Calculated properties

According to DFT (LDA), Mg2TiSiO6 (space group Cm) has a calculated smallest direct gap of 3.651 eV.
According to HSE06@PBE, a sheet of indium monoselenide (in-plane uniaxial ε = +1.6%, ⊥ shortest lattice translation, other dimensions kept constant) has an electron affinity χ of 4.46 eV.
According to DFT (PBE), a sheet of VGe2As (biaxial in-plane strain ε = -1%) has a workfunction of 4.43 eV.
According to PET-OMAD-S (machine-learned potential), PdNiIn3 (space group P3m1) (-1.5% [0001] uniaxial strain) has an atomic volume of 18.4 Å³ per atom.
As measured, unstrained SrWO4 (I41/a) has a static permittivity of 7.9 (ceramic, microwave frequency). According to DFT (PBEsol), tetragonal strontium tungstate ([001] axis strained by +3.6%, remaining dimensions unchanged) has a static k value of 9.6.
According to SevenNet-l3i5 (machine-learned potential), VCuI2F (space group C2/m) has an atomic volume of 23.9 Å³ per atom.
According to DFT (r2SCAN), GaAlB2N4 (space group Pm) has a calculated smallest direct gap of 4.685 eV.
According to PBE+D3(BJ), Re2SSe3 (space group P3m1) has a ΔH_f of -0.17 eV per atom.
In experiments on MgNiFe4O8 (alloy, Fd-3m), the saturation moment per atom is 0.2132 μB (nanostructure, 5 K, SQUID saturation magnetization). At the DFT (r2SCAN) level, MgNiFe4O8 (space group R3m) (-1.6% (0001) biaxial strain) (remark: not the ground state) shows a net spin moment of 1.57 Bohr magnetons per atom.
According to DFT (PBE), MgCdS2 (space group P3m1) ([11-20] axis strained by +4.5%, remaining dimensions unchanged) has a mean nearest-neighbour distance of 2.522 angstrom, a minimum distance from S to its nearest neighbors of 2.498 angstrom and a d_max from S to its first coordination shell of 2.591 angstrom.
As measured, unstrained ZnTiO3 (LiNbO3 type, R3c) has a = 5.095, c = 13.718 Å. As measured, unstrained ZnTiO3 (R-3) has a density of 5.12 g/cm³ (298 K). According to DFT (PBE), LiNbO3-type zinc metatitanate (+1.5% [1-100] uniaxial strain) has a lattice constant a of 5.190 angstrom, a c of 13.90 angstrom, a ρ of 5.010 g cm⁻³, a mean nearest-neighbour distance of 1.900 angstrom, a minimum distance from Ti to its nearest neighbors of 1.859 angstrom and a d_max from Ti to its first coordination shell of 1.882 angstrom.
When ZrSiO4 (I41/amd) is measured, the volume is 10.90 Å³/atom (diffraction). According to DFT (PBEsol), zirconium silicate (space group R-3m) has an atomic volume of 9.4 Å³ per atom.
At the RPBE level, W3MoO12 (space group I4mm) (at a pressure of 12 GPa) shows an atomic volume of 13.6 Å³ per atom.
At the DFT (PBEsol) level, SrCaO2 (space group Pnma) shows an atomic volume of 15.6 Å³ per atom.
At the DFT (LDA) level, MgCd2STe2 (space group Imm2) (+2% biaxial strain in the (100) plane) shows a calculated band gap of 0.77 eV.
Measurements on HfSiO4 (amorphous) find a band gap of 6.0 eV. At the DFT (PBE) level, hafnium silicate (space group Pmma) shows a calculated band gap of 4.27 eV.
According to MACE-MPA-0 (machine-learned potential), Cu4In3ScO8 (space group P2/m) has a lowest q = 0 optical phonon frequency ν_opt (minus sign if imaginary) of 33.39 cm⁻¹.
In experiments on unstrained CsPd2F5 (Imma), the volume is 17.03 Å³/atom (diffraction). At the PET-MAD-S 1.6 (machine-learned potential) level, CsPd2F5 (space group Imma) (+0.75% (001) biaxial strain) shows an atomic volume of 17.5 Å³ per atom.
Experiment gives SnO (P4/nmm) a formation enthalpy of -68.4 kcal/mol (single crystal, 298 K). According to r2SCAN+rVV10, tin monoxide (space group Cmc2_1) (remark: doubtful: it includes the strain energy of another functional's geometry) has a ΔH_f of -1.34 eV per atom.
At the HSE06@PBE level, a sheet of In4TeSeS2 (uniaxial strain ε_yy = -1%, y in-plane and ⊥ shortest lattice vector) (remark: doubtful) shows an IP of 6.34 eV.
According to PET-MAD-S 1.6 (machine-learned potential), Pb4P (space group I4/mmm) has an elastic stiffness constant C44 of 5.16 GPa.
According to PET-OMat-S (machine-learned potential), Sn2CSi5 (space group Cmm2) has an atomic volume of 20.7 Å³ per atom.
According to DFT (PBEsol), InAlP2 (space group P3m1) has an elastic stiffness constant C33 of 153.1 GPa and an elastic stiffness constant C44 of 30.24 GPa.
According to LAK, half-Heusler HfNiSi has an atomic volume of 16.3 Å³ per atom.
At the DFT (PBEsol) level, a sheet of molybdenum ditelluride (biaxial in-plane strain ε = -1%) shows a strain energy E_s of 2.791 meV/atom and a mean in-plane 2D stress (positive = tensile) of -1.167 N/m.
According to DFT (LDA), Ge3Si3N8 (space group Pm) (-1.5% (100) biaxial strain, out-of-plane dimension fixed) has an electron effective mass of 0.48 m_0.
At the DFT (PBE) level, lutetium disilicide (space group P6/mmm) shows a density of states N(E) averaged over approximately E_F ± 0.2 eV of 0.549 states/eV per atom and an average Fermi velocity of 6.919 10⁵ m/s.
According to PW91, Ga2AlAs3 (space group P3m1) (+2.4% (0001) biaxial strain, out-of-plane dimension fixed) has a hole effective mass m_h* harmonically averaged over directions of 0.161 m_0.
According to rev-vdW-DF2, Hf4SSe7 (space group Cm) (+1.2% (100) biaxial strain) has a hole effective mass m_h* harmonically averaged over directions of 0.430 m_0.
According to DFT (PBE), a sheet of MgSn3O4 has a calculated smallest direct gap of 2.725 eV.
According to DFT (PBEsol), Ti2PbCN2 (space group P3m1) (on the lattice of Ti2NiCN2) (remark: doubtful) has a density of states N(E) averaged over approximately E_F ± 0.2 eV of 0.148 states/eV per atom.
According to PET-OMat-S+D3(BJ) (machine-learned potential), B20 cobalt monosilicide (space group P2_13) (-4.5% (001) biaxial strain) has a lowest q = 0 optical phonon frequency ν_opt (minus sign if imaginary) of 195.6 cm⁻¹.